## Cd2Hg3S3Se2 [Imm2], (001) in-plane biaxial strain of +2.4%, no out-of-plane cell relaxation
DFT-HSE06 results
calculated minimum vertical band gap: 0.648 eV
strain energy per atom: 10.88 meV per atom
average of the two in-plane principal stresses (tension taken as positive): 2.542 GPa

## Ge3N4 [P31c], +1.2% uniaxial strain along [11-20]
DFT-HSE06 results
calculated minimum vertical band gap: 3.747 eV

## YAgS2 [P2/m]
WC results
calculated minimum vertical band gap: 1.821 eV

## Cl [P21/c], at p = 4.5 GPa
GW (G₀W₀@r2SCAN) results
calculated minimum vertical band gap: 4.221 eV

## HfGeSe4 [I41/a]
HISS results
remark: doubtful
calculated minimum vertical band gap: 0.982 eV

## H5NBr2 [Imm2], using the H5NCl2 cell parameters
vdW-DF3-opt1 results
calculated minimum vertical band gap: 4.636 eV

## Rb2InH5 [I4mm]
WC results
calculated minimum vertical band gap: 1.591 eV

## CuScS2 [I-42d], +1.12% [001]/[110] shear strain
DFT-HSE06 results
calculated minimum vertical band gap: 2.452 eV
experiment: unstrained CuScS2 (P3m1): smallest direct gap 2.3 eV (optical absorption)

## sulvanite Cu3NbS4 [P-43m]
DD-r2SCANH results
calculated minimum vertical band gap: 3.416 eV

## SnGe2Si2 [Imm2]
HISS results
calculated minimum vertical band gap: 0.765 eV

## orthorhombic perovskite YInO3, +1.5% [001]/[010] shear strain
DFT-HSE06 results
calculated minimum vertical band gap: 4.293 eV

## CsScSe2 [R-3m]
DFT-HSE06 results
calculated minimum vertical band gap: 2.944 eV

## Pb3Sn2S5 [R-3m]
MS-B86bl results
remark: doubtful: the gap is so narrow that the bands may be crossed or inverted
calculated minimum vertical band gap: 0.080 eV

## AlAsO4 [P2/c]
DFT-r2SCAN results
calculated minimum vertical band gap: 3.463 eV

## delafossite CuGaO2 [R-3m]
DFT-PBEsol results
calculated minimum vertical band gap: 1.650 eV
experiment: CuGaO2 (Pna21): band gap 1.47 eV (powder, diffuse reflectance absorption edge)

## Cu2TeI6 [R-3]
DFT (LDA) results
calculated minimum vertical band gap: 1.120 eV